When the neutral Li interstitial in Zn₂SiO₄-II (simulation box of 28 atoms) is calculated with HSEsol (remark: doubtful), the M_tot per cell is 0.484 Bohr magnetons and the largest on-site spin moment is 0.016 Bohr magnetons.
We ran MACE-MPA-0+D3(BJ) (machine-learned potential) on ordered Ta₀.₂₅Nb₀.₇₅NO (Cm) and found that its polycrystalline shear wave velocity is 3.061 km s⁻¹ and its Debye characteristic temperature from elastic data is 427.8 K.
When an isolated sheet of ordered Sn₀.₅Si₀.₅STe₀.₅Se₀.₅ is calculated with DFT (PBE) (remark: doubtful), the work function Φ is 4.76 eV.
We ran DFT (PBE) on a (101̄0)-oriented wurtzite SiC surface (slab thickness 13.4 Å, H-passivated) and found that its surface energy γ relative to the bulk crystal and gas-phase H₂ is -0.041 J/m².
When an I atom occupying a Se lattice site in Tl₃VSe₄ (I4̄3m) (1/16 substitution) is calculated with DFT-LDA (remark: doubtful: it includes the strain energy of another functional's geometry), the ΔE_sub is 0.16 eV.
We ran PBE+D3(BJ) on an isolated sheet of bulk Janus 3R-MoSSe (layer count 1) and found that its cleavage energy Ecl is 0.56 J/m².
We ran DFT (PBEsol) on As substituting for Si (site 4 of 5) in Sn3Si5 (R3m) (under +1.6% of biaxial strain in the (0001) plane, 1 in 20) (remark: doubtful: it includes the strain energy of another functional's geometry) and found that its ΔE_sub is 0.16 eV.
We ran PBE+D3(BJ) on an As atom occupying a S lattice site (site 2 of 4) in ordered Hf₀.₅Zr₀.₅STe (Pm) (dopant: As, 12.5%) and found that its electronic density of states near the Fermi level (within about 0.4 eV) is 0.236 states/eV per atom.
We ran PET-OMAD-S (machine-learned potential) on a (100)-oriented Co₂ZrSi₂ surface (I4/mmm) (film thickness 5.6 Å) and found that its surface energy σ is 2.70 J/m².
We ran DFT (r2SCAN) on a (100)-oriented Hf₂N₂O surface (C2/m) (film thickness 17.8 Å) and found that its surface energy σ is 1.80 J/m².
When a (001)-oriented β-PtI₂ surface (film thickness 6.7 Å) is calculated with DFT (PBEsol), the surface energy σ is 0.44 J/m².
When a (101)-oriented Zr₂Fe surface (I4/mcm) (film thickness 6.3 Å) is calculated with DFT (r2SCAN), the electronic density of states near the Fermi level (within about 0.2 eV) is 1.154 states/eV per atom.
We ran DFT (PBEsol) on As substituting for Sn in half-Heusler ScAuSn (F-43m) (1 in 8) and found that its ΔE_sub is 0.74 eV.
We ran MACE-MPA-0 (machine-learned potential) on a (100)-oriented orthorhombic PtSi surface (Pnma) (film thickness 11.2 Å) and found that its surface energy σ is 1.46 J/m².
In the lab, Fe0.5Ni0.5 (alloy, Fm-3m) shows a saturation moment per atom of 1.65 μB (magnetisation). When tetrataenite (FeNi) is calculated with DFT (PBE), the total magnetic moment per atom is 1.62 μ_B/atom.
We ran DFT (PBEsol) on a neutral Se vacancy (next to 4 In and 2 Sb) in a sheet of InSbSe₃ (20-atom host supercell, chemical potentials taken from the elemental phases) and found that its formation energy E_f is 1.60 eV.
As measured, Ag (Fm-3m) has a mean surface energy of 1.14 J/m² (crystal-vapor). We ran EAM (force field) on a (001)-oriented Ag surface (film thickness 16.2 Å) and found that its surface energy σ is 0.70 J/m².
When a (112̄0)-oriented ordered ZnSe₀.₂Te₀.₈ surface (R3m) (film thickness 6.4 Å) is calculated with DFT (PBE) (remark: doubtful: it includes the strain energy of another functional's geometry), the surface energy σ is 0.30 J/m².
As measured, SiO2 (quartz, P3121) has a mean surface energy of 0.78 J/m² (powder). When a (0001) slab of quartz (SiO₂) (P3₁21) (film thickness 12.9 Å) is calculated with DFT (PBEsol) (remark: doubtful: it includes the strain energy of another functional's geometry), the surface energy σ is 2.29 J/m².
When a Pb atom occupying an Al lattice site in Mn₂AlB₂ MAB phase (dopant: Pb, 20%) is calculated with DFT (PBEsol), the unit-cell edge length a is 2.856 Å, the cell parameter along the b axis is 11.57 Å, the c-axis lattice parameter is 2.815 Å, the average distance from the impurity site to the 2 nearest atoms is 2.507 Å and the volumetric strain based on volume per atom is 5.358 %.
We ran DFT (r2SCAN) on a C atom occupying a N lattice site (next to 1 Al and 5 Sc) in ordered Sc₀.₇₅Al₀.₂₅N (Cmmm) (1/16 substitution) and found that its ΔE_sub is 4.28 eV.
When Te substituting for Br (site 2 of 4) in HfZrBr8 (P2) (1 in 32) is calculated with PBE+D3(BJ), the unit-cell edge length a is 6.536 Å, the cell parameter along the b axis is 7.850 Å, the c-axis lattice parameter is 6.691 Å, the avg. dopant–NN distance is 2.727 Å and the volumetric strain based on volume per atom is 0.612 %.
When Ru₅Pt (Pmmn) is calculated with DFT (r2SCAN), the cell volume per atom is 13.8 A^3/atom.
We ran r2SCAN+rVV10 on a (0001) slab of LaAl₃ (t ≈ 9 Å, outermost Al atoms replaced with Au) and found that its work function Φ is 3.67 eV.
We ran DFT (PBE) on a neutral W vacancy (site 2 of 2) in W3MoSi8 (Cmmm) (36-atom cell) and found that its electronic density of states near the Fermi level (within about 0.4 eV) is 0.136 states/eV per atom.
When an O atom occupying a N lattice site (next to 1 In and 5 Sc) in ordered Sc₀.₇₅In₀.₂₅N (P4/mmm) (1/16 substitution) is calculated with optB86b-vdW (remark: doubtful: it includes the strain energy of another functional's geometry), the ΔE_sub is -2.83 eV.
We ran PBE+rVV10L on B₂CTe (P3m1) and found that its electronic density of states near the Fermi level (within about 0.2 eV) is 0.225 states/eV per atom and its average Fermi velocity is 6.139 10⁵ m/s.
When the (11-20) surface of Hg2SSe (P3m1) (8.5 Å film) is calculated with hybrid DFT (HSE06), the computed energy band gap is 1.64 eV.
We ran DFT (PBEsol) on ordered MgSn₀.₅Si₀.₂₅Ge₀.₂₅N₂ (P1) and found that its bulk modulus B is 144 GPa.
We ran PET-OMAD-S (machine-learned potential) on PbSiGe₂ (I4̄2d) and found that its bulk modulus B is 55 GPa.
We ran DFT (PBEsol) on a (112̄0)-oriented NaBiSSe surface (R3m) (film thickness 4.1 Å) and found that its conduction band minimum below the vacuum level is 2.75 eV.
When a (100)-oriented MnVSi₂ surface (P2₁) (film thickness 4.6 Å) is calculated with DFT (PBE) (remark: doubtful: it includes the strain energy of another functional's geometry), the surface energy σ is 2.18 J/m².